HSE06@PBE gives ordered In0.5Al0.5N (space group Cm) (-2.25% uniaxial strain along [010]) a calculated band gap of 2.3 eV. Measurements on In0.5Al0.5N (alloy, wurtzite, P63mc) find an optical gap of 2.56 eV (film, sputtered on sapphire, degenerate n-type 10^20-10^21 cm-3, Burstein-Moss shifted). AM05 gives Th5Sb3 (space group P63/mcm) a density of states within about 0.4 eV of the Fermi level of 1.115 states/eV per atom. EAM (force field) predicts that Au4Ag (space group C2/m) (+1.5% uniaxial strain along [010], other dimensions held) has an energy relative to the unstrained cell of 2.316 meV/atom and a uniaxial stress, positive in tension of 2.834 GPa. r2SCAN gives TiMoN2 (space group P3m1) a density of states within about 0.2 eV of the Fermi level of 0.409 states/eV per atom, a spin polarisation near the Fermi level of -14.33 % and a largest spin moment on one atom of 0.480 μB. GLLB-SC predicts that CsCu2Cl3 (space group Cmcm) (+1.6% biaxial strain in the (001) plane, other dimensions held) has a calculated smallest direct gap of 4.650 eV. When CsCu2Cl3 (Cmcm) is measured, the optical gap is 4.33 eV (film, 90 K, optical absorption). PET-OMAD-S (machine-learned potential) gives InAl5P6 (space group Cm) a volume of 21 Å³ per atom. PET-MAD-S 1.6 (machine-learned potential) predicts that BaZnOSe (space group Pm) has a volume of 22 Å³ per atom. HSE06@PBE predicts that a sheet of ordered HfPtSe1.5S2.5 has a calculated smallest direct gap of 1.946 eV.